Q: What does PBE0 give for trigonal ordered AlAs0.5Sb0.5 (space group P3m1, trigonal)?
A: The computed smallest valence-to-conduction band gap at the same k-point is 1.566 eV.

Q: What does HSE give for cubic ZnIrTaMg (space group F-43m, cubic)?
A: The computed smallest valence-to-conduction band gap at the same k-point is 1.265 eV and the directional harmonic mean hole mass ⟨1/mh*⟩⁻¹ is 0.522 mₑ.

In the lab, BN (hexagonal (layered), P63/mmc) shows a smallest direct gap of 6.42 eV (film, 300 K, photocurrent excitation spectroscopy).
Task: estimate the GFN1-xTB (tight binding) result for hexagonal BN (space group P-6m2, hexagonal) (+0.5% [0001] uniaxial strain).
Answer: computed smallest valence-to-conduction band gap at the same k-point 3.976 eV

Q: What does LDA give for Al7InO12 (space group Pm)?
A: The computed smallest valence-to-conduction band gap at the same k-point is 2.857 eV.

Task: estimate the LDA result for tetragonal ordered Ge0.1Si0.9 (space group I-4, tetragonal).
Answer: computed smallest valence-to-conduction band gap at the same k-point 1.136 eV

As measured, Mg2GeO4 (spinel, Fd-3m) has an optical gap of 5.1 eV (film, spectroscopic ellipsometry).
Q: What does HSE give for orthorhombic Mg2GeO4 (space group Cmc21, orthorhombic) (constrained to the Mg2SiO4 lattice)?
A: The computed smallest valence-to-conduction band gap at the same k-point is 6.090 eV.

Q: What does HSE give for tetragonal Ca2KRbP2 (space group P4mm, tetragonal) (constrained to the RbKCa2As2 lattice)?
A: The computed smallest valence-to-conduction band gap at the same k-point is 2.228 eV.

Measurements on unstrained GeSe (Pnma) find a smallest direct gap of 1.15 eV (single crystal, room-temperature absorption).
Q: What does HSE give for rhombohedral GeSe (space group R-3m, rhombohedral) (applied [1-100]–[11-20] shear of +1.2%)?
A: The computed smallest valence-to-conduction band gap at the same k-point is 0.389 eV.

Task: estimate the DD-r2SCANH result for rhombohedral VAg3SSe3 (space group R3m, rhombohedral).
Answer: computed smallest valence-to-conduction band gap at the same k-point 2.217 eV

As measured, SnCs2Cl2I2 (I4/mmm) has an optical gap of 2.62 eV (powder, diffuse reflectance).
Task: estimate the HSE result for tetragonal SnCs2Cl2I2 (space group I4/mmm, tetragonal).
Answer: computed smallest valence-to-conduction band gap at the same k-point 2.090 eV

Task: estimate the HSE12 result for cubic IrSrKH6 (space group F-43m, cubic).
Answer: computed smallest valence-to-conduction band gap at the same k-point 5.019 eV

Q: What does HSEsol give for Cs3RbLi2P2 (space group Pm) (+3% uniaxial strain along [100])?
A: The computed smallest valence-to-conduction band gap at the same k-point is 1.500 eV.

When SrHfO3 (Pnma) is measured, the band gap is 6.1 eV (film, spectroscopic ellipsometry).
Task: estimate the r²SCAN result for SrHfO3 (space group Cmcm).
Answer: computed smallest valence-to-conduction band gap at the same k-point 3.765 eV

Q: What does DD-r2SCANH give for tetragonal SrS2 (space group I4/mcm, tetragonal)?
A: The computed smallest valence-to-conduction band gap at the same k-point is 3.667 eV.

Q: What does HSE give for rhombohedral MgPbC2O6 (space group R-3, rhombohedral)?
A: The computed smallest valence-to-conduction band gap at the same k-point is 5.908 eV.

Task: estimate the r²SCAN result for monoclinic MgCa2N2 (space group C2/m, monoclinic) (ε_biax = +1% in the (001) plane).
Answer: computed smallest valence-to-conduction band gap at the same k-point 0.618 eV